Simulation summary

crystal & space group & case & functional & remark & calculated E$_g$ (direct) [eV] & experimental value \\
\hline
GaAl$_2$NP$_2$ (100) & No. 119 & film thickness 7.3 Å & HSE06@PBE & - & 1.658 & - \\
InScTe3 & Cm & sheet, 1 layer & PBE+D3(BJ) & - & 1.097 & - \\
rhombohedral MoS$_2$ & - & atomically thin sheet, 1L & HSE06 hybrid DFT & doubtful: the step to a band edge, which was taken from another method's bands, may not hold here & 2.415 & - \\
chalcopyrite ZnGeAs2 & I-42d & (110) surface, 8.1 Å film & GGA-PBEsol & - & 0.872 & bulk ZnGeAs2 (I-42d): band gap = 1.15 eV \\